At the PET-OMat-S (machine-learned potential) level, vanadium tetraphosphide in C2/c, No. 15 (-2.4% biaxial strain in the (100) plane, other dimensions held) (remark: without LO-TO splitting) shows a highest-frequency Γ mode without LO–TO splitting of 493 cm⁻¹.
At the optPBE-vdW level, TeSe2 in C2, No. 5 (-0.8% uniaxial strain along [010]) (remark: doubtful: it relaxed to a cell whose proportions differ from the given one's by over 8%; without LO-TO splitting) shows a highest-frequency Γ mode without LO–TO splitting of 175 cm⁻¹.
According to HSE06, chromium tetraboride in Immm, No. 71 (+1.6% uniaxial strain along [100], other dimensions held) (remark: without LO-TO splitting) has a highest-frequency Γ mode without LO–TO splitting of 986 cm⁻¹.
According to LDA, mercury(II) selenide in P3221, No. 154 (-2.25% uniaxial strain along [1-100]) (remark: without LO-TO splitting) has a highest-frequency Γ mode without LO–TO splitting of 209 cm⁻¹. When unstrained HgSe (F-43m) is measured, the highest zone-centre phonon is 133 cm⁻¹ (90 K, Raman scattering).
According to PBEsol, BiInO4 in Cmmm, No. 65 (-1.5% biaxial strain in the (001) plane) (remark: without LO-TO splitting) has a highest-frequency Γ mode without LO–TO splitting of 675 cm⁻¹.
At the PBEsol level, GaAlSrGe2 in I-4m2, No. 119 (remark: without LO-TO splitting) shows a highest-frequency Γ mode without LO–TO splitting of 263 cm⁻¹.
According to r2SCAN, Al3W in Pm-3m, No. 221 (on the lattice of TiAl3) (remark: without LO-TO splitting) has a highest-frequency Γ mode without LO–TO splitting of 340 cm⁻¹.
At the PBEsol level, Ni4Cr in I4/m, No. 87 (on the lattice of WNi4) (remark: without LO-TO splitting) shows a highest-frequency Γ mode without LO–TO splitting of 246 cm⁻¹.
At the HSE06 level, Hg2Cd4Se2TeS3 in C2, No. 5 (remark: without LO-TO splitting) shows a highest-frequency Γ mode without LO–TO splitting of 268 cm⁻¹.
At the rVV10 level, CdNbI4 in C2/m, No. 12 (remark: without LO-TO splitting) shows a highest-frequency Γ mode without LO–TO splitting of 197 cm⁻¹.
At the PBEsol level, AuPtMg2Ba in I4mm, No. 107 (remark: without LO-TO splitting) shows a highest-frequency Γ mode without LO–TO splitting of 273 cm⁻¹.
At the PBEsol level, Al2CoY in Cmcm, No. 63 (remark: without LO-TO splitting) shows a highest-frequency Γ mode without LO–TO splitting of 347 cm⁻¹.